DFT results

Compound & Space group & expt. & Method & Remark & Result \\
\hline
orthorhombic YFeO3 & - & a = 5.576, b = 7.6, c = 5.28 Å (powder XRD, on the paper's own axes) & PBE & - & unit-cell edge length a 5.653 Å; b-axis length 7.644 Å; unit-cell edge length c 5.285 Å \\
half-Heusler HfPdSn & - & a = 6.299 Å (diffraction) & HSE06 & - & unit-cell edge length a 6.319 Å \\
Tm2CdS4 & Fd-3m & a = 11.1 Å (spinel) & revPBE & - & unit-cell edge length a 11.271 Å \\
Fe2BP3O12 & P63/m, #176 & a = 8.035, c = 7.416 Å (hexagonal, single crystal) & r²SCAN+D3 & D3 may have made this false & unit-cell edge length a 7.997 Å; unit-cell edge length c 7.407 Å \\
Ti5Ge3 & P63/mcm & a = 7.56, c = 5.23 Å (D8_8) & r²SCANh & - & unit-cell edge length a 7.524 Å; unit-cell edge length c 5.181 Å \\
AuI & P42/ncm, #138 & a = 4.36 Å (AuI type, tetragonal) & vdW-DF3-opt2 & - & unit-cell edge length a 4.258 Å; unit-cell edge length c 13.999 Å \\
AlBr3 & P21/c, #14 & - & r2SCAN & - & unit-cell edge length a 7.587 Å; b-axis length 7.208 Å; unit-cell edge length c 10.452 Å \\
rocksalt NbC & - & a = 4.47 Å (face centered cubic) & PBEsol & - & unit-cell edge length a 4.450 Å \\
cubic Ag3PO4 & - & a = 6.004 Å (cubic, X-ray diffraction) & AM05 & - & unit-cell edge length a 6.003 Å \\
double perovskite Cs2NaFeCl6 & - & a = 10.278 Å (30 K, neutron powder diffraction) & vdW-DF2 & - & unit-cell edge length a 10.550 Å \\
GdPd & Cmcm, #63 & a = 3.736, b = 10.55, c = 4.548 Å (diffraction, on the paper's own axes) & PBE & - & unit-cell edge length a 3.800 Å; b-axis length 10.724 Å; unit-cell edge length c 4.565 Å \\
tetragonal ZnF2 & - & a = 4.703, c = 3.134 Å (296 K) & SCAN & - & unit-cell edge length a 4.697 Å; unit-cell edge length c 3.115 Å \\